- N2OSiTi (Cc, No. 9): MACE-MPA-0+D3(BJ) (machine-learned potential) (remark: doubtful: it relaxed to a cell whose proportions differ from the given one's by over 8%) K_0 106 GPa
- BeS4Zn3 (P-43m, No. 215): PBE K_0 75 GPa
- AlN4Sc2Y (Cm, No. 8): PET-OMAD-S (machine-learned potential) K_0 177 GPa
- indium sulphide (R-3c, No. 167): PET-OMat-S (machine-learned potential) K_0 70 GPa [experimental value: In2S3 (I41/amd): bulk modulus 63 GPa (powder, high-pressure X-ray diffraction)]